First-principles data

Formula, Space group, System, Method, Remark, Result, experiment
YScGaN3, I4mm, -, MACE-MPA-0 (machine-learned potential), -, lowest Γ-point phonon frequency excluding acoustic modes (imaginary reported as negative) -191.2 cm-1, -
Cu, #225, -, DFT-LDA, doubtful, G_VRH 65.20 GPa; E_VRH 176.4 GPa; C11 243.9 GPa; C12 176.8 GPa; C44 101.5 GPa; Poisson's ratio (Hill) 0.352, "shear modulus 46 GPa (fcc), Young's modulus 130 GPa (fcc), C11 168 GPa (fcc, single crystal), C12 123 GPa (fcc, single crystal, 298 K), C44 75.3 GPa (fcc, single crystal, 298 K), Poisson's ratio 0.34 (fcc, 293 K)"
OsNi2Si, #225, -, SevenNet-l3i5 (machine-learned potential), -, lowest Γ-point phonon frequency excluding acoustic modes (imaginary reported as negative) -28.30 cm-1, -
Co3NiGeSi3, #146, -2% (0001) biaxial strain, PET-OMat-S (machine-learned potential), -, V/N 11 Å³ per atom, -
Cs2Ag2TiTe4, #132, -, PET-MAD-S 1.6 (machine-learned potential), -, formation enthalpy -0.9 eV atom⁻¹, -
rock-salt HfC, -, "[001] axis strained by -3%, remaining dimensions unchanged", MACE-MPA-0 (machine-learned potential), -, lowest Γ-point phonon frequency excluding acoustic modes (imaginary reported as negative) 390.8 cm-1, -
ordered Hf0.25Zr0.75Se2, #164, +1.5% (0001) biaxial strain, HSEsol, -, theoretical smallest valence-to-conduction band gap at the same k-point 0.794 eV, -
SnGeBi4Te8, -, 2D sheet, DFT (PBE), -, direction-averaged hole mass mh (harmonic mean) 0.688 mₑ, -
pyrochlore Y2Hf2O7, #227, -, DFT (PBE), -, V/N 13 Å³ per atom, -
ZnIn2SiO6, R-3, -, DFT (PBEsol), doubtful, direction-averaged hole mass mh (harmonic mean) 1.610 mₑ, -
InAl3P2As2, #6, +1.6% (001) biaxial strain, DFT (PBE), -, cell parameter a 7.115 angstrom; unit cell dimension b 4.110 angstrom; cell parameter along the c axis 6.986 angstrom; mass per unit volume 3.521 g cm⁻³; ⟨dNN⟩ 2.463 angstrom; min. Al–1NN distance 2.425 angstrom, -
In5SbSe2Te7, #156, -, rVV10, -, electronic DOS in a window of about ±0.4 eV centered on the Fermi energy 0.400 states/eV per atom, -
Ni2AgSn, #225, -, DFT (r2SCAN), -, V/N 14 Å³ per atom, -
Ta5Nb, #10, +0.5% (001) biaxial strain, r2SCAN+rVV10, -, electronic DOS in a window of about ±0.2 eV centered on the Fermi energy 1.242 states/eV per atom, -
ferroelectric LiNbO3, R3c, -, PET-MAD-S 1.6+D3(BJ) (machine-learned potential), -, V/N 10 Å³ per atom, volume 10.55 Å³/atom (diffraction)
SrCaCr2Bi4, P4mm, -, rSCAN, not the ground state; doubtful, electronic DOS in a window of about ±0.2 eV centered on the Fermi energy 0.397 states/eV per atom, -
Ga2SbAs, P3m1, -, PET-OMat-S (machine-learned potential), -, formation enthalpy -0.2 eV atom⁻¹, -
ScPb2SbO6, #123, "P4/mmm-type order, 33% pairs of dissimilar atoms", r2SCANh, doubtful: it includes the strain energy of another functional's geometry, energy relative to the Fm-3m ordering 70.95 meV per atom, -
SrLa2Ni2O7, #139, -, DFT (r2SCAN), -, maximum atom-resolved spin moment 1.080 μ_B, -
ZrTaN2, P-6m2, on the lattice of ZrMoN2, DFT (PBEsol), -, electronic DOS in a window of about ±0.2 eV centered on the Fermi energy 0.448 states/eV per atom; average Fermi velocity 6.219 10⁵ m/s, -
defect chalcopyrite ZnGa2S4, I-4, -1% biaxial strain in the (001) plane, DFT (r2SCAN), -, cell parameter a 5.254 angstrom; cell parameter along the c axis 10.49 angstrom; mass per unit volume 3.821 g cm⁻³; ⟨dNN⟩ 2.290 angstrom; min. Ga–1NN distance 2.283 angstrom; distance from Ga to its farthest first-shell neighbor 2.283 angstrom, "unstrained ZnGa2S4 (defect chalcopyrite, I-4): a = 5.274, c = 10.44 Å (298 K, structure uncertain), density 3.8 g/cm³ (structure uncertain)"
K3P, #194, -, DFT-LDA, -, G_VRH 9.73 GPa; E_VRH 25.15 GPa; C11 36.44 GPa; C12 17.81 GPa; C13 7.13 GPa, -
ordered W0.5Mo0.5Se2, #51, "+2% biaxial strain parallel to (100), zero out-of-plane strain", HSE06@PBE, -, theoretical Eg 1.2 eV, "W0.5Mo0.5Se2 (monolayer, P63/mmc): optical gap 1.65 eV (monolayer, 12 K, photoluminescence)"
NiPt, #44, -, DFT (PBEsol), -, V/N 13 Å³ per atom, -
BiTaS2Se2, Cm, +1.5% uniaxial strain along [010], PBE+D3(BJ), -, distance from S to its farthest first-shell neighbor 2.798 angstrom; avg. transverse strain εT -0.351 %, -
15R-SiC, -, -, BLYP, -, theoretical smallest valence-to-conduction band gap at the same k-point 3.549 eV, "SiC (3C, F-43m): smallest direct gap 6.0 eV (298 K)"
YNi2B2C, #139, +1.5% (110) biaxial strain, DFT (PBEsol), -, electronic DOS in a window of about ±0.2 eV centered on the Fermi energy 0.485 states/eV per atom; energy relative to the unstrained structure 5.722 meV per atom; direction-averaged in-plane stress σip (positive for tension) 5.676 GPa, -
HfNb4C2N3, R3m, at 16 GPa, DFT (PBEsol), -, electronic DOS in a window of about ±0.2 eV centered on the Fermi energy 0.307 states/eV per atom, -
HfSi3C2Ge2, P3m1, at 8 GPa, MACE-MPA-0 (machine-learned potential), -, V/N 14 Å³ per atom, -
Cs2PNO6, #6, "+2% biaxial strain parallel to (100), zero out-of-plane strain", PBE0@PBE, -, theoretical Eg 5.8 eV, -
HfZr2S3Se3, P3m1, -1.5% uniaxial strain along [11-20], rev-vdW-DF2, -, theoretical smallest valence-to-conduction band gap at the same k-point 1.036 eV, -
NiPd, P4/mmm, P4/mmm order with 22% unlike pairs, RPBE, -, magnetic moment per atom 0.4 Bohr magnetons per atom, -